{"formula": "tetragonal Ca3Ta2O8", "sg": "I4_1/a", "xc": "r2SCAN", "static dielectric constant κ": 18.2}
{"formula": "monoclinic Zr(PO4)F", "sg": "C2/c", "xc": "r2SCAN", "static dielectric constant κ": 9.6}
{"formula": "triclinic BGGSe", "sg": "P1", "xc": "r2SCAN and r2SCAN+rVV10", "static dielectric constant κ": 13.7}
{"formula": "Ca2CrVO7", "sg": "Cm", "xc": "r2SCAN+U and HSE06", "static dielectric constant κ": 9.6}
{"formula": "monoclinic nickel thiophosphate", "sg": "C2/m", "xc": "r2SCAN+rVV10 and PBEsol+U", "static dielectric constant κ": 9.6}
{"formula": "SrBiO2(NO3)", "sg": "Cm", "xc": "r2SCAN", "static dielectric constant κ": 9.8}
{"formula": "MnAl2TeO8", "sg": "Cmmm", "xc": "r2SCAN+U and HSE06", "static dielectric constant κ": 12.6}
{"formula": "copper metaborate CuB2O4", "xc": "r2SCAN and HSE06", "static dielectric constant κ": 5.9, "measured": "static permittivity = 5.3 (tetragonal, ceramic, 293 K, terahertz time domain spectroscopy)"}
{"formula": "monoclinic Na2Cd(SO4)2·4H2O", "sg": "P2_1/c", "xc": "r2SCAN", "static dielectric constant κ": 6.5}
{"formula": "Li2CaGeO4", "sg": "I-42m", "xc": "r2SCAN", "static dielectric constant κ": 9.5}
{"formula": "corundum-type Mg4Ta2O9", "sg": "P-3c1", "xc": "r2SCAN", "static dielectric constant κ": 11.9, "measured": "static permittivity = 10 (ceramic, microwave frequency)"}
{"formula": "monoclinic magnesium dimolybdate", "sg": "P2_1/c", "xc": "r2SCAN", "static dielectric constant κ": 5.9}
{"formula": "orthorhombic V2Te2O9", "sg": "Fdd2", "xc": "r2SCAN", "static dielectric constant κ": 20.2}
{"formula": "orthorhombic calcium metaniobate", "sg": "Pbcn", "xc": "r2SCAN", "static dielectric constant κ": 19.1, "measured": "static permittivity = 22.8 (298 K, component 11, at 5-500 kHz)"}
{"formula": "KCa12Si4O18(SO4)2F", "sg": "R-3m", "xc": "r2SCAN", "static dielectric constant κ": 8.9}
{"formula": "tetragonal Y2VO4(AsO4)", "sg": "I-4m2", "xc": "r2SCAN", "static dielectric constant κ": 10.2}
{"formula": "orthorhombic SrCaZnSb2", "sg": "Cmc2_1", "xc": "r2SCAN and r2SCAN+rVV10", "static dielectric constant κ": 17.8}
{"formula": "monoclinic GaAlTe3", "sg": "Cc", "xc": "r2SCAN and r2SCAN+rVV10", "static dielectric constant κ": 11.7}
{"formula": "monoclinic Bi2Pd(SeO3)4", "sg": "P2_1/c", "xc": "r2SCAN", "static dielectric constant κ": 17.4}
{"formula": "triclinic MnV(P2O7)2", "sg": "P1", "xc": "r2SCAN+U and HSE06", "static dielectric constant κ": 12.4}
{"formula": "rhombohedral cobalt hexafluorozirconate", "xc": "r2SCAN+U and HSE06", "static dielectric constant κ": 6.1}
{"formula": "orthorhombic SrAl2Se4", "sg": "Cccm", "xc": "r2SCAN and r2SCAN+rVV10", "static dielectric constant κ": 8.6}
{"formula": "monoclinic ordered AgInTe1.5S0.5", "sg": "C2", "xc": "r2SCAN and r2SCAN+rVV10", "static dielectric constant κ": 11.9}
{"formula": "orthorhombic Nd3GaO6", "sg": "Cmc2_1", "xc": "r2SCAN", "static dielectric constant κ": 14.2}
{"formula": "V6O5F19", "sg": "Cm", "xc": "r2SCAN+U+rVV10 and HSE06", "static dielectric constant κ": 15.3}
{"formula": "orthorhombic ZnAlF5·2H2O", "sg": "Imma", "xc": "r2SCAN", "static dielectric constant κ": 7.2}
{"formula": "tetragonal Sr2Cu2CoO2Se2", "sg": "I4/mmm", "xc": "r2SCAN and PBEsol+U", "static dielectric constant κ": 19.1}
{"formula": "orthorhombic HgBeTe2", "sg": "Pmc2_1", "xc": "r2SCAN and r2SCAN+rVV10", "static dielectric constant κ": 13.6}
{"formula": "MnCrAsO6", "sg": "P42nm", "xc": "r2SCAN+U and HSE06", "static dielectric constant κ": 14.5}
{"formula": "MgNbRuIn", "sg": "F-43m", "xc": "r2SCAN", "static dielectric constant κ": 53.5}
{"formula": "tetragonal gadolinium pyrogermanate", "sg": "P4_12_12", "xc": "r2SCAN and HSE06", "static dielectric constant κ": 11.2}
{"formula": "orthorhombic SrZn2AsN", "sg": "Cmcm", "xc": "r2SCAN", "static dielectric constant κ": 52.3}